DFT results

With LDA, we obtain for Y₃LaTe₄F₄ (P2/m, No. 10) (remark: doubtful: the gap is so narrow that the bands may be inverted) a hole mass (harmonic mean over directions) of 0.310 m_e.
With r²SCAN, we obtain for InSc₂N₃ (P2₁/m, No. 11) (remark: without LO-TO splitting) a highest zone-center phonon frequency of 638 cm-1.
With r²SCAN+D3(BJ), we obtain for AgAuBr3Cl (Cc) a hole mass (harmonic mean over directions) of 0.961 m_e, a highest zone-centre vibration of the computed cell of 312.7 cm⁻¹ and an energy of mixing from AgAuCl4 and AgAuBr4 in the C2/c structure of 2.785 meV/atom.
Calculations on W₃Si₄ (I4/mmm, No. 139) with GGA-PBEsol yield a formation energy of -0.4 eV/atom.
With PET-MAD-S 1.6 (machine-learned potential), we obtain for Ga₂Ag₂La (I4/mmm, No. 139) a bulk modulus of 82 GPa.
With r²SCAN, we obtain for Sn₂InAgBa (Imm2, No. 44) a density of states within about 0.2 eV of the Fermi level of 0.305 states/eV per atom, a Drude plasma energy (mean over directions) of 4.011 eV and a resistivity times mean free path, ρλ (mean over directions) of 23.49 10⁻¹⁶ Ω m².
With LDA, we obtain for Sc4SbAs3 (Pm-3m) a bulk modulus of 92 GPa.
Measurements on RuO2 (P42/mnm) find a volume of 10.45 Å³/atom (diffraction). With GGA-PBEsol, we obtain for CaCl2-type ruthenia a volume of 10 Å³/atom.
With r²SCAN-L, we obtain for Co₃N (tricobalt nitride) (P6̄m2, No. 187) a net magnetic moment of 0.9 μB/atom.
With r²SCAN, we obtain for Al₃ZnSc₂ (R3̄m, No. 166) a volume of 18 Å³/atom.
With GGA-PBEsol, we obtain for Y₂H₂SOSe₂ (Pm, No. 6) a volume of 18 Å³/atom.
Calculations on Na3WO3F3 (R3) (+2.4% uniaxial strain along [0001]) with r²SCAN+D3(BJ)-ATM yield a volume of 13 Å³/atom.
With r²SCAN, we obtain for Pt₂PdCoN (P4/mmm, No. 123) (remark: doubtful) a lowest optical phonon at the zone centre (negative if imaginary) of -46.29 cm⁻¹.
Calculations on Sb₂ScAlO₆ (R3m, No. 160) (shear strain of +0.75% between the [11̄00] and [0001] directions) with HSE yield a calculated band gap of 4.4 eV.
Calculations on Al₄V₄Nb₃Ta (Pmm2, No. 25) (+1% (001) biaxial strain) with HSE yield a calculated band gap of 0.0 eV.
With HSE03+SOC, we obtain for Ti₄C₃N (Cmmm, No. 65) a density of states within about 0.2 eV of the Fermi level of 0.171 states/eV per atom.
With PET-OMAD-S (machine-learned potential), we obtain for ZnAl2SnN4 (I-4) a formation energy of -0.8 eV/atom.
With rMS-RPBEl, we obtain for AlFeMn (P4/nmm, No. 129) (remark: doubtful) a formation energy of -0.2 eV/atom.
Calculations on Li2Cu2SeTe (P-6m2) with PET-MAD-S 1.6 (machine-learned potential) (remark: without LO-TO splitting) yield a highest zone-center phonon frequency of 280 cm-1.
Calculations on CoNb₄ (I4/m, No. 87) with PET-OMat-S (machine-learned potential) yield a lowest optical phonon at the zone centre (negative if imaginary) of 123.7 cm⁻¹.
In the lab, unstrained IrV3 (Pm-3n) shows a volume of 13.70 Å³/atom (diffraction). With r²SCAN+SOC, we obtain for A15 IrV₃ (+3% strain applied along the [001] axis) a volume of 14 Å³/atom.
Calculations on Cd₂Mg₄TeSe₅ (P1, No. 1) (+1% strain applied along the [001] axis) with r²SCAN yield a calculated smallest direct gap of 2.224 eV.
Calculations on InAl4N2As3 (R3m) (on the lattice of InGa4N2As3) with revTPSS yield a density of states within about 0.2 eV of the Fermi level of 0.075 states/eV per atom.
With TASK, we obtain for AgLuSe₂ (P2/m, No. 10) a hole mass (harmonic mean over directions) of 0.386 m_e.
In experiments on ZnSiP2 (I-42d), the formation enthalpy is -123.9 kJ/mol. Calculations on chalcopyrite-type zinc silicon diphosphide with GGA-PBEsol yield a formation energy of -0.3 eV/atom.
With GGA-PBEsol, we obtain for W₃Ta (Immm, No. 71) (+2% (001) biaxial strain) a volume of 16 Å³/atom.
With OFR2, we obtain for NbTaHf₂SiGe (C2/c, No. 15) (remark: doubtful: it includes the strain energy of another functional's geometry) a formation energy of -0.7 eV/atom.
With LDA, we obtain for PdGe2 (Pnnm) a volume of 17 Å³/atom.
Calculations on RuIrTiGe (I4̄m2, No. 119) with r²SCAN yield a lowest optical phonon at the zone centre (negative if imaginary) of 106.6 cm⁻¹.
With r²SCAN, we obtain for Al₂Co₃Cd (P4/mmm, No. 123) a phonon-limited resistivity at 300 K of 8 μΩ cm.
With r²SCAN+D3(BJ), we obtain for VAg₃S₂Se₂ (Cmm2, No. 35) a calculated smallest direct gap of 1.029 eV.
Calculations on Zn₂SnCdTe₄ (C2/m, No. 12) with PET-OMat-S (machine-learned potential) yield a volume of 27 Å³/atom.